Simulation summary

At the mBEEF level, MgPtPdGa (No. 47) shows a volume of 14.5 Å³ per atom.
At the MACE-MPA-0 (machine-learned potential) level, Al$_{2}$SbBi (No. 115) shows a highest phonon frequency at q = 0 for the cell used in the calculation of 278.5 cm^-1.
At the r2SCAN level, Fe$_{4}$PdPt$_{3}$ (No. 21) shows a magnetic moment per atom of 1.78 μ_B/atom.
According to r2SCAN+SOC, Cd2AsI (I-42d) has a formation energy per atom of -0.45 eV/atom.
According to HISS, Sn5SSe3Te (R3m) (+1.5% uniaxial strain along [0001]) has a volume of 28.6 Å³ per atom.
Measurements on In2Ge2O7 (C2/m) find a band gap of 4.43 eV. According to WC, cubic indium germanate has a calculated E$_{gap}$ of 1.35 eV.
At the PET-MAD-S 1.6 (machine-learned potential) level, ZrOTe (No. 129) shows an isotropic average of the lattice thermal conductivity tensor at 300 K of 8.342 W/mK, a lattice thermal conductivity perpendicular to the c axis at 300 K of 12.02 W/mK, a lattice thermal conductivity parallel to c (300 K) of 0.982 W/mK and an average lattice thermal conductivity of the isotopically pure crystal at 300 K of 8.520 W/mK.
When As (Cmce) is measured, the band gap is 0.3 eV (black arsenic, direct, bulk). According to rVV10, As (arsenic) (No. 64) has a calculated E$_{gap}$ of 0.00 eV.
At the HSE06 level, TaIr$_{5}$ (No. 65) (ε$_{biax}$ = +1.5% in the (001) plane) shows a calculated E$_{gap}$ of 0.00 eV.
According to SevenNet-0 (machine-learned potential), Mn$_{3}$Pb (No. 194) (remark: without LO-TO splitting) has an ω$_{max}$(Γ) of 193 cm^-1.
At the PBEsol level, Sc$_{3}$ZnIn$_{3}$Si$_{2}$ (No. 189) shows a bulk elastic modulus of 86 GPa.
According to LDA, VIr2Rh (P4/mmm) (+2% biaxial strain in the (110) plane) has a volume of 13.7 Å³ per atom.
Measurements on Zr2Ni (I4/mcm) find a formation enthalpy of -93.5 kJ/mol (by direct synthesis calorimetry). At the PBEsol level, C16 Zr$_{2}$Ni (No. 140) shows a formation energy per atom of -0.35 eV/atom.
According to r2SCAN+rVV10, PdAs$_{2}$ (palladium diarsenide) (No. 58) has a formation energy per atom of -0.34 eV/atom.
According to BEEF-vdW, PbSnSe$_{2}$ (No. 123) (ε$_{biax}$ = +0.8% in the (001) plane) has a wavenumber of the lowest-lying optical phonon at the Brillouin zone centre (negative if imaginary) of -70.51 cm^-1.
According to LDA, Ir$_{3}$In$_{2}$Al (No. 123) (ε$_{biax}$ = +1.2% in the (001) plane) has a density of electronic states g(E) within roughly 0.2 eV on either side of the Fermi level of 0.326 states/eV per atom.
At the HSE06+D3(BJ) level, HfZrSnS$_{6}$ (No. 8) (ε$_{biax}$ = +1% in the (001) plane) shows a calculated E$_{gap}$ of 1.20 eV.
At the HSE06 level, NiCuTe (No. 129) shows a density of electronic states g(E) within roughly 0.2 eV on either side of the Fermi level of 0.329 states/eV per atom, a G$_{Hill}$ of 36.71 GPa, a polycrystalline Young's modulus (Hill) of 98.23 GPa, an elastic constant C$_{11}$ of 156.2 GPa, an elastic constant C$_{12}$ of 55.51 GPa and an elastic constant C$_{13}$ of 79.46 GPa.
At the r2SCAN level, LaAlPAs (No. 115) shows a density of 3.894 g/cc, a mean distance to the closest neighbouring atom of 2.572 angstrom, an a-axis lattice constant of 4.220 angstrom, a lattice parameter c of 13.02 angstrom and a ⟨d$_{NN}$⟩ (La site, 4-fold coordination) of 2.873 angstrom.
According to r2SCAN, BaSrC$_{2}$O$_{6}$ (No. 11) has a calculated E$_{gap}$ of 5.17 eV.
According to HSE06, Nb$_{2}$AlSiGe (No. 44) has a density of electronic states g(E) within roughly 0.2 eV on either side of the Fermi level of 0.335 states/eV per atom, a G$_{Hill}$ of 92.16 GPa, a polycrystalline Young's modulus (Hill) of 231.7 GPa, a Hill-averaged Poisson ratio of 0.257, an aggregate compressional wave velocity V$_{P}$ of 6.550 km/s and an isotropic aggregate V$_{S}$ of 3.745 km/s.
According to r2SCAN, AlBN$_{2}$ (No. 115) (+1.5% biaxial (110) strain at constant perpendicular cell length) has a calculated E$_{gap}$ of 3.62 eV.
At the PBEsol level, Mg$_{2}$GaSn (No. 139) (at the lattice parameters of Mg$_{2}$AlSn) shows a phonon-limited in-plane resistivity ρ$_{ab}$ at 300 K of 7.989 uOhm cm, a c-axis electron-phonon resistivity at 300 K of 12.19 uOhm cm, a λ$_{ep}$ of 0.714 and an electron mean free path λ (300 K) of 8.888 nm.
Experimentally, Rh (Fm-3m) has a bulk modulus of 270.4 GPa (measurement temperature between 1 and 300 K). At the PBEsol level, hcp rhodium shows a bulk elastic modulus of 295 GPa.
Measurements on Sb2Se2Te (R3m) find a volume of 28.79 Å³/atom (diffraction). At the PBEsol+D3(BJ) level, Sb$_{2}$Se$_{2}$Te (No. 160) shows a volume of 26.3 Å³ per atom.
According to AM05, TiNb$_{2}$Mo (No. 216) has a density of electronic states g(E) within roughly 0.2 eV on either side of the Fermi level of 1.528 states/eV per atom and an average Fermi velocity of 4.379 10⁵ m/s.
According to PBEsol, ZrTiNi$_{2}$Ge$_{4}$ (No. 99) (P = 15 GPa) has a volume of 13.7 Å³ per atom.
According to r2SCAN+SOC, PdTeSe (No. 31) has a density of electronic states g(E) within roughly 0.2 eV on either side of the Fermi level of 0.494 states/eV per atom.
At the vdW-DF3-opt2 level, ordered Sn$_{0.375}$Si$_{0.125}$Ge$_{0.5}$ (No. 8) ([001] axis strained uniaxially by -1.5%) shows a density of electronic states g(E) within roughly 0.2 eV on either side of the Fermi level of 0.104 states/eV per atom.
At the r2SCAN level, TiPt6Pd (P4/mmm) (at 10 GPa) shows a relative volume variation of -3.548 %.
At the r2SCAN level, SrNiH$_{6}$ (No. 166) (remark: without LO-TO splitting) shows an ω$_{max}$(Γ) of 2057 cm^-1.
At the MACE-MPA-0 (machine-learned potential) level, Rh6ZnGaSn4 (P6/mmm) (remark: without LO-TO splitting) shows an ω$_{max}$(Γ) of 248 cm^-1.